Computed values

| Compound | Symmetry | System | Method | Remark | Result | expt. |
|---|---|---|---|---|---|---|
| orthorhombic TiNiSi₃ | Cmmm, no. 65 | with the lattice vectors of ZrNiSi₃ | r2SCAN meta-GGA | - | mean nearest-neighbor separation 2.316 Å; avg. NN distance at the Ti site (14 neighbors) 2.950 Å | - |
| orthorhombic Lu₂TaN₃O | Immm, no. 71 | - | GGA-PBEsol | - | lowest zone-centre optic mode frequency (negative when imaginary) -352.1 1/cm | - |
| rhombohedral GaB₄N₂P₃ | R3m, no. 160 | - | r2SCAN+rVV10 | - | mean density of states in a window of roughly ±0.2 eV centred on E_F 0.124 states/eV per atom | - |
| tetragonal ordered Mg₀.₅Cd₀.₅Se | I-42d, no. 122 | - | HSE06 hybrid DFT | - | K_0 50 GPa | - |
| rhombohedral In₄NSb₃ | R3m, no. 160 | - | HSE06 hybrid DFT | - | mean density of states in a window of roughly ±0.2 eV centred on E_F 0.123 states/eV per atom | - |
| tetragonal SrTiO₃ (STO) | I4/m, no. 87 | - | r2SCAN meta-GGA | - | average volume per atom 14.1 Å^3/atom | SrTiO3 (Pm-3m): volume 11.91 Å³/atom (diffraction) |
| rhombohedral LaYO₃ (lanthanum yttrium oxide) | R-3, no. 148 | at 6 GPa | AM05 | - | average volume per atom 15.1 Å^3/atom | - |
| tetragonal Fe₂NiSi | P4/mmm, no. 123 | - | MS1 | - | average volume per atom 11.0 Å^3/atom | - |
| tetragonal SrRh₂SiGe | P4/nmm, no. 129 | - | GGA-PBEsol | doubtful | mean density of states in a window of roughly ±0.2 eV centred on E_F 0.540 states/eV per atom | - |
| monoclinic As₂SeOBr₂ | Pm, no. 6 | - | r2SCAN+D3(BJ) | - | formation enthalpy -0.55 eV per atom | - |
| LiCoC4O4 | P-43m | at 4 GPa | HSE06 hybrid DFT | - | cell length a 5.403 Å; mass density 1.873 g/cm3; mean nearest-neighbor separation 1.279 Å; shortest Co–neighbor distance in the first coordination shell 1.706 Å; distance from Co to its farthest first-shell neighbor 1.706 Å; volume change -9.005 % | LiCoC4O4 (P-43m) at ambient pressure: a = 5.542 Å (crystal structure determination) |
| hexagonal V₅AlC₂ | P-6m2, no. 187 | - | GGA-PBEsol | - | theoretical energy gap 0.00 eV | - |